- Cu3Au-type MnZn3: LDA+SOC (remark: not the ground state) net magnetic moment μ 0.57 μB per atom
- TaW2Si6 (C222): r²SCAN E_f -0.31 eV/atom
- Ti3Si (Pm-3n): WC N(E) within ~0.2 eV of EF 1.468 states/eV per atom
- SnGeSi (P3m1): SevenNet-l3i5 (machine-learned potential) volume 26.0 A^3/atom
- K4ZnSb2 (R-3m), +1% biaxial strain in the (10-10) plane: r2SCAN+D4 volume 42.9 A^3/atom
- Ag2Sc2S3Se (C2), +2% biaxial strain in the (001) plane: PBEsol0 calculated minimum direct band gap 3.710 eV
- InGaAs2O8 (C2): GGA-PBEsol (remark: doubtful: two programs disagree under PBEsol) volume 15.5 A^3/atom
- Ba2CrSbO6 (Fm-3m), -0.75% biaxial strain in the (111) plane: HSE largest on-site spin moment 2.611 μ_B, strain energy Es 1.678 meV atom⁻¹, average in-plane stress (tensile positive) -2.795 GPa
- YAu2Zn3 (P6/mmm): r2SCAN+rVV10 N(E) within ~0.2 eV of EF 0.377 states/eV per atom
- LaAlTe2 (Pm), -2.4% uniaxial strain along [001]: HSE calculated minimum direct band gap 0.856 eV, strain energy Es 5.241 meV atom⁻¹, longitudinal stress in uniaxial tension (+) or compression (−) -2.466 GPa
- Ni2Ga2Ge (C2/m): HSE N(E) within ~0.4 eV of EF 0.215 states/eV per atom
- RbLiF2 (Cmcm): GGA-PBEsol volume 15.1 A^3/atom; vs experimental value: RbLiF2 (C2/c): volume 15.92 Å³/atom (diffraction)
- Mo3N2 (R-3c): PET-OMat-S (machine-learned potential) lowest q = 0 optical phonon frequency ν_opt (minus sign if imaginary) 127.6 cm^-1
- BaMgAl (I4/mmm), +1% uniaxial strain along [110]: r²SCAN (remark: without LO-TO splitting) highest Γ-point phonon frequency 290 cm^-1
- La2RuGaSb (P4/mmm): r2SCAN+rVV10 E_f -0.76 eV/atom
- In2AlP2As (P3m1): r²SCAN hole effective mass (harmonic mean over directions) 0.215 mₑ
- Ru2Cu3 (I4/mmm): r²SCAN E_f 0.29 eV/atom
- Co2IrSi3 (P4/mmm): GGA-PBEsol lowest q = 0 optical phonon frequency ν_opt (minus sign if imaginary) 83.32 cm^-1
- BaHfBi2O8 (C2/m): GGA-PBEsol (remark: doubtful) hole effective mass (harmonic mean over directions) 4.594 mₑ
- TiAgCu4 (F-43m): vdW-DF N(E) within ~0.2 eV of EF 0.710 states/eV per atom
- La2CoGa (R3m): LDA volume 23.4 A^3/atom
- HgCu3O2 (P2): HSE12 calculated minimum direct band gap 0.870 eV
- Cs2MgPbSe4 (I-42m): PBEsol+D3 θD from elastic constants 150.1 K
- LaYO2H2 (P-4m2), 2 + 2 superlattice: GGA-PBEsol E_f -2.31 eV/atom